## tetragonal TiZnGa2(100) [P4/mmm, no. 123]
r2SCAN+rVV10 results
surface energy γ: 1.69 J/m²

## tetragonal Ba3TiO5(100) [I4/mcm, no. 140]
r2SCAN meta-GGA results
surface energy γ: 0.68 J/m²

## trigonal Ba24MoTe15O72 [P3m1, no. 156]
r2SCAN meta-GGA results
total magnetic moment per atom: 0.00 Bohr magnetons per atom

## tetragonal Ti4GaSi7(114) [I-4m2, no. 119]
r2SCAN meta-GGA results
surface energy γ: 1.77 J/m²

## trigonal ordered Mg0.5Zn0.5O [P3m1, no. 156]
HSE06 hybrid DFT results
calculated electronic band gap: 3.53 eV
observed: Mg0.5Zn0.5O (alloy, P63mc): band gap 4.5 eV (film)

## orthorhombic PtSiS [Pca21, no. 29], neutral S vacancy (V(S))
HSE06 hybrid DFT results
vacancy-induced change in total magnetic moment: 0.00 Bohr magnetons

## tetragonal Sr2Sb [I4/mmm, no. 139]
r2SCAN+rVV10 results
bulk modulus: 31 GPa

## FeGeO3 clinopyroxene
r2SCAN+U results
V/N: 11.5 Å³/atom
observed: volume 11.36 Å³/atom (diffraction)

## Y2CoGe6 [Cmmm]
r2SCAN meta-GGA results
formation energy: -0.46 eV atom⁻¹

## C15 ZrW2
r2SCAN meta-GGA results
V/N: 18.5 Å³/atom
observed: volume 18.51 Å³/atom (diffraction)

## triclinic Ca16N8SF7 [P-1, no. 2]
HSE06 hybrid DFT results
V/N: 16.2 Å³/atom

## SrGa2Te2Se2 [Cccm], (011) surface
r2SCAN+rVV10 results
surface energy γ: 0.32 J/m²

## AgMgGaTe3 [Cm]
HSE06+D3 results
formation energy: -0.50 eV atom⁻¹

## rhombohedral Ba3SeO6 [R-3, no. 148]
HSE06 hybrid DFT results
total magnetic moment per atom: 0.00 Bohr magnetons per atom

## tetragonal Ca2PdIn8 [P4/mmm, no. 123], C interstitial (C(i))
r2SCAN meta-GGA results
single-atom carbon binding energy in the host: -2.38 eV
ΔV on adding one C atom: 8.2 Å³
change in the cell's net magnetic moment due to a single carbon interstitial: 0.00 Bohr magnetons

## Mg3CdS4 [P-4m2], (201) surface
r2SCAN+rVV10 results
remark: may be polar
surface energy γ: 0.87 J/m²

## orthorhombic La3Pd4Zn4 [Immm, no. 71]
r2SCAN+rVV10 results
bulk modulus: 90 GPa

## monoclinic YZrO3 [C2, no. 5], start: r²SCAN
G0W0 from r2SCAN results
lowest direct r2SCAN+G0W0 bandgap: 1.50 eV
minimum direct gap minus fundamental gap from G0W0 on top of r2SCAN: 0.03 eV

## 2H-CuAlO2
HSE06 hybrid DFT results
calculated electronic band gap: 3.49 eV

## monoclinic LiPbI3 [P21/m, no. 11]
r2SCAN+rVV10 results
total magnetic moment per atom: 0.00 Bohr magnetons per atom

## trigonal PbVTeO6 [P-31c, no. 163]
HSE06 hybrid DFT results
calculated electronic band gap: 2.85 eV

## RbHoCdSe3 [Cmcm]
HSE06 hybrid DFT results
remark: 4f levels left out
calculated electronic band gap: 3.01 eV

## orthorhombic PrOS [Cmce, no. 64]
HSE06 hybrid DFT results
remark: 4f levels left out
calculated Eg (direct): 3.05 eV
calculated band gap in the presence of spin-orbit coupling: 2.41 eV

## orthorhombic C2N2S(001) [Cmce, no. 64]
r2SCAN+rVV10 results
surface energy γ: 0.06 J/m²